According to r2SCAN, tetragonal LaGa$_2$Al$_2$ (space group I4/mmm, no. 139) has a unit-cell parameter a of 4.266 Å and a unit cell dimension c of 11.14 Å. When LaGa2Al2 (I4/mmm) is measured, a = 4.276, c = 11.16 Å (BaAl4 type, approximate composition, end of homogeneity range). According to r2SCAN, Te$_{Br}$ (site 2 of 2) in monoclinic Pb$_4$AsSbBr$_2$ (space group P2/m, no. 10) (substituted fraction x = 1/8) has a unit-cell parameter a of 7.769 Å, a unit-cell parameter b of 4.458 Å, a unit cell dimension c of 7.950 Å, an average distance from the dopant site to its 6 nearest neighbors of 3.233 Å and a relative change in mean atomic volume of 0.108 %. According to HLE16, the (11$\bar{2}$0) facet of trigonal InAlAsSb (space group P3m1, no. 156) (6.5 Å thick layer) has a calculated smallest valence-to-conduction band gap at the same k-point of 1.189 eV. At the HSE06 level, the (110) facet of cubic Cs$_2$NaTiCl$_6$ (space group Fm$\bar{3}$m, no. 225) (14.6 Å thick layer) shows a CBM depth below vacuum of 3.65 eV. According to r2SCAN, FePd2Mn3Ni9 (space group Imm2) has a magnetic moment per atom of 1.41 μ_B/atom. According to rev-vdW-DF2, an isolated sheet of tetragonal LiO$_2$Cl (space group P4$_2$/ncm, no. 138) (layer number N = 1) has a conduction-band effective mass of 1.52 m_0. At the MACE-MPA-0 (machine-learned potential) level, W2Au10ZnPd3 (space group Amm2) shows an atomic volume of 17.1 Å^3/atom. According to mBEEF, orthorhombic Cu$_2$SiS$_3$ (space group Cmc2$_1$, no. 36) (remark: doubtful: it includes the strain energy of another functional's geometry) has a ΔE$_f$ of -0.49 eV atom⁻¹. According to HSE06, A15 V3Si (space group Pm-3n) has a density of states N(E) averaged over approximately E$_F$ ± 0.4 eV of 0.978 states/eV per atom. At the r2SCAN+D4 level, P$_{Te}$ (next to 1 Cd and 3 Zn) in trigonal Cd$_2$Zn$_2$S$_3$Te (space group P3m1, no. 156) (substituted fraction x = 1/6) shows an energy of substitution of 0.69 eV. According to HSE06, the (110) facet of orthorhombic KNaPdSe$_2$ (space group Cmc2$_1$, no. 36) (14.3 Å thick layer) has a calculated smallest valence-to-conduction band gap at the same k-point of 0.159 eV. According to r2SCAN+SOC, the (11$\bar{2}$0) facet of hexagonal PtPd$_5$ (space group P$\bar{6}$m2, no. 187) (5.4 Å thick layer) has a workfunction of 5.09 eV. According to LDA, tetragonal Ti$_6$ZnSn (space group P4/mmm, no. 123) (remark: doubtful: it includes the strain energy of another functional's geometry) has an energy relative to the composition-weighted average of Ti$_3$Sn and Ti$_3$Zn in their Pm$\bar{3}$m forms of -8.161 meV atom⁻¹. According to r2SCAN, Zr$_{Sc}$ (next to 4 Ag and 6 Ga) in monoclinic Sc$_2$AgGa$_2$ (space group C2/m, no. 12) (substituted fraction x = 1/12) has an energy of substitution of 0.29 eV. According to r2SCAN, the (11$\bar{2}$0) facet of rhombohedral PbSnTe$_2$ (space group R3m, no. 160) (8.8 Å thick layer) has a CBM depth below vacuum of 3.68 eV. At the r2SCAN level, the (11$\bar{2}$0) facet of rhombohedral BaZn$_2$Al (space group R$\bar{3}$m, no. 166) (8.8 Å thick layer) shows a density of states N(E) averaged over approximately E$_F$ ± 0.2 eV of 0.649 states/eV per atom. According to r2SCAN+rVV10, Co$_{Ni}$ (site 1 of 2) in tetragonal RhNi$_3$Al$_4$ (space group P4/mmm, no. 123) (substituted fraction x = 1/12) has an energy of substitution of 0.38 eV. According to vdW-DF-cx, tetragonal Ta$_2$Ru$_3$ (space group I4/mmm, no. 139) has a density of states N(E) averaged over approximately E$_F$ ± 0.4 eV of 0.696 states/eV per atom. At the PET-OMAD-S (machine-learned potential) level, Sb substituting for Te (site 3 of 3) in a sheet of HfZr2Se3Te3 (1 in 9) shows an energy of substitution of 1.46 eV. At the r2SCAN level, Ga substituting for In in Sr3InO (space group Pm-3m) (1 in 8) shows an energy of substitution of 0.48 eV. At the BLYP level, the (101) facet of tetragonal Y$_2$ScAu$_2$ (space group P4/mbm, no. 127) (11.8 Å thick layer) shows a workfunction of 2.32 eV. According to PBEsol, Ni substituting for Zn in Sr3ZnN (space group R-3m) (1 in 7) has an energy of substitution of 1.12 eV. According to PBEsol, monoclinic CuHg$_2$AlTe$_3$Se (space group Pc, no. 7) has a ΔE$_f$ of -0.22 eV atom⁻¹. At the rSCAN level, cubic NbPtCu$_4$ (space group F$\bar{4}$3m, no. 216) (remark: doubtful: the average over energy may be far from the value at the Fermi level itself, and can even change the other way) shows a density of states N(E) averaged over approximately E$_F$ ± 0.4 eV of 0.466 states/eV per atom. According to rVV10, monoclinic Hf$_2$Ti$_2$SnS$_{10}$ (space group C2/m, no. 12) has a lowest zone-center optical phonon frequency (negative if imaginary) of -80.87 cm-1. According to HSE06, the (100) facet of tetragonal Cs$_2$TeCl$_4$Br$_2$ (space group I4/mmm, no. 139) (7.5 Å thick layer) has a surface energy σ of 0.07 J m⁻². At the vdW-DF2 level, P$_{Te}$ in monoclinic Ag$_2$SnSe$_2$Te (space group Cm, no. 8) (substituted fraction x = 1/6) (remark: doubtful: it includes the strain energy of another functional's geometry) shows an energy of substitution of 0.74 eV. At the rev-vdW-DF2 level, cubic TiFe$_2$Si (space group Fm$\bar{3}$m, no. 225) shows a calculated band-gap energy of 0.36 eV. Experimentally, TiFe2Si (full Heusler L2_1, Fm-3m) has a band gap of 0.4 eV (film, 300 K, optical absorption). At the r2SCAN level, MgScRhPd (space group F-43m) shows a ΔE$_f$ of -0.85 eV atom⁻¹. At the r2SCAN level, the (100) facet of tetragonal CaRuAsF (space group P4/nmm, no. 129) (12.1 Å thick layer) shows a density of states N(E) averaged over approximately E$_F$ ± 0.2 eV of 0.288 states/eV per atom. According to PET-OMat-S (machine-learned potential), neutral V$_{Pd}$ in tetragonal Zr$_4$CoPd (space group P4/mcc, no. 124) (24-atom supercell, elemental reference states) has a formation enthalpy of 2.58 eV. At the r2SCAN level, a thin (100)-oriented layer of Ca$_2$Cu$_2$Ga (≈8-Å-thick layer) shows a workfunction of 3.12 eV.